DFT results

At the PBE level, rock-salt PbTe (Fm-3m) shows a lattice constant a of 6.569 Å, a density of 7.844 g/cm³, a mean distance to the nearest neighbour of 3.285 Å and a mean distance from Te to its 6 nearest neighbours of 3.285 Å. Measurements on PbTe (Fm-3m) find a = 6.44 Å (NaCl type (B1)) and a density of 8.25 g/cm³ (NaCl type, X-ray density from lattice constant).
According to PBE, the neutral selenium vacancy (VSe) in a sheet of Sc2SeTe2 (35-atom cell) (remark: doubtful: the moment doesn't fit the electron count, so bands are partly filled on this k-mesh) has a calculated widest gap near the Fermi level of 0.489 eV and a calculated gap between filled and empty levels of 0.000 eV.
At the SevenNet-0 (machine-learned potential) level, the (1 1 0) L10 FePt surface (7.6 Å film) shows a surface energy of 1.50 J/m2.
According to PBEsol, the (1 0 0) TiNbO4 surface (I-4m2, #119) (5.9 Å film) has a mean distance to the nearest neighbour of 1.897 Å, a distance between the film's outermost nuclei of 4.525 Å and a shortest distance between two atoms of 1.790 Å.
According to PBE, cubic perovskite BaRuO3 (Pm-3m) has a lattice constant a of 4.042 Å, a density of 7.203 g/cm³, a mean distance to the nearest neighbour of 2.188 Å and a mean distance from Ba to its 12 nearest neighbours of 2.858 Å. In experiments on it, a = 4.006 Å (powder X-ray diffraction).
At the PBEsol level, the (001) surface of RhGe (Pnma) (9.7 Å film) shows a density of states within about 0.2 eV of the Fermi level of 0.529 states/eV per atom.
At the PBEsol level, the (10-10) ordered Hf0.5Zr0.5C surface (R-3m, #166) (3.8 Å film) shows a surface energy of 3.02 J/m2.
According to PBEsol, the (0 0 1) CoPd surface (C2/m, #12) (13.1 Å film) has a surface energy of 2.14 J/m2.
According to r2SCAN, ordered Sn0.5Ge0.5 (P63mc, #186) has a density of states within about 0.4 eV of the Fermi level of 0.043 states/eV per atom.
At the MACE-MPA-0 (machine-learned potential) level, K4ZnPAs (R3m) shows a lowest optical phonon at the zone centre (negative if imaginary) of 44.60 cm⁻¹.
According to PBE, the (11-20) surface of wurtzite AlAs (P63mc) (8.0 Å film) (remark: doubtful: it includes the strain energy of another functional's geometry) has a surface energy of 0.66 J/m2.
According to PBEsol, the (110) surface of Ni (Fm-3m) (14.7 Å film) has a density of states within about 0.2 eV of the Fermi level of 1.744 states/eV per atom, a spin polarisation near the Fermi level of -80.40 % and a largest spin moment on one atom of 0.782 μB.
At the PET-OMat-S (machine-learned potential) level, the (101) surface of Zr2Ni (I4/mcm) (8.0 Å film) shows a surface energy of 1.63 J/m2.
At the PBE level, a neutral La vacancy in LaBeSbO (P4/nmm) (32-atom cell, from the pure elements) shows a formation energy of 6.31 eV.
At the rev-vdW-DF2 level, W3Te5S (Cm, #8) shows a density of 9.191 g/cm³, a mean distance to the nearest neighbour of 2.595 Å, a lattice constant a of 6.022 Å, a lattice constant b of 10.42 Å, a lattice constant c of 7.294 Å and a β of the conventional cell of 105.4 °.
At the PET-OMAD-S (machine-learned potential) level, ordered CdS0.75Se0.25 (Cm, #8) shows a volume of 25.6 Å³/atom.
According to PBE+D3(BJ), Re3MoTe8 (Pm, #6) has a density of states within about 0.4 eV of the Fermi level of 0.466 states/eV per atom.
According to PBE0@PBE, the (1 0 0) alpha-cristobalite SiO2 surface (P41212, #92) (5.0 Å film) has a calculated smallest direct gap of 8.543 eV. In the lab, bulk SiO2 (P42/mnm) shows an optical gap of 8.75 eV (single crystal, 290 K, optical absorption threshold).
According to MACE-MPA-0 (machine-learned potential), the (1 1 0) Ni2CuZn surface (Fm-3m, #225) (6.1 Å film) has a surface energy of 1.60 J/m2.
According to PBEsol, iron substituting for palladium (FePd) (site 2 of 2) in Rb2Pd3Se4 (Fddd, #70) (1 in 12) (remark: doubtful: the cell, or its vacuum, may be too small for this result) has a calculated gap between filled and empty levels of 0.031 eV.
At the PBE level, the (1 1 0) MnNiAs surface (F-43m, #216) (10.0 Å film) shows a mean distance to the nearest neighbour of 2.401 Å, a distance between the film's outermost nuclei of 7.979 Å and a shortest distance between two atoms of 2.353 Å.
According to r2SCAN, LaY3O6 (P3m1, #156) has a formation energy of -3.77 eV/atom.
According to PBEsol, niobium substituting for hafnium (NbHf) in AgHf2Sb3 (P-4m2, #115) (1 in 8) has a lattice constant a of 3.935 Å, a lattice constant c of 8.463 Å, a mean distance from the doped site to its 9 nearest neighbours of 2.922 Å and a change in volume per atom of -1.044 %.
According to PBEsol, the neutral silicon vacancy (VSi) in B20 NiSi (32-atom cell) has a mean outward shift of the defect site's first shell of neighbours of 0.068 Å and a largest shift of a host atom of 0.108 Å.
At the r2SCAN+rVV10 level, neutral antisite tellurium on the selenium sublattice (TeSe) (next to 3 Mo) in TiMoSe2Te2 (P3m1, #156) (24-atom cell, from the pure elements) (remark: doubtful: it includes the strain energy of another functional's geometry) shows a formation energy of 0.57 eV.
According to MACE-MPA-0 (machine-learned potential), Hf4Ni4Si3Ge (P-43m, #215) has a shear modulus (Hill average) of 76.38 GPa, a Young's modulus (Hill average) of 197.5 GPa, a highest zone-centre vibration of the computed cell of 314.3 cm⁻¹ and an energy of mixing from HfNiSi and HfNiGe in the F-43m structure of 1.309 meV/atom.
At the PBE+D3 level, neutral antisite aluminum on the indium sublattice (AlIn) in InAl2P3 (Imm2, #44) (30-atom cell, from the pure elements) (remark: doubtful: it includes the strain energy of another functional's geometry) shows a formation energy of -0.73 eV.
At the vdW-DF level, SnGe3 (C2/m) shows a calculated band gap of 0.00 eV.
According to PET-OMat-S (machine-learned potential), ordered ZnTe0.5S0.5 (P-4m2, #115) has an energy of mixing from ZnTe and ZnS in the F-43m structure of 61.40 meV/atom.
At the HSE06 level, rock-salt PbSe shows a calculated band gap of 0.84 eV. In experiments on it, the band gap is 0.26 eV (rocksalt, direct).
According to r2SCAN, MgZnGe2O6 (C2/c) (remark: doubtful: it includes the strain energy of another functional's geometry) has a formation energy of -2.06 eV/atom.
At the r2SCAN level, neutral antisite tin on the germanium sublattice (SnGe) (site 3 of 9) in ordered Sn0.1Ge0.9 (R3m, #160) (30-atom cell) shows a density of states within about 0.4 eV of the Fermi level of 0.035 states/eV per atom.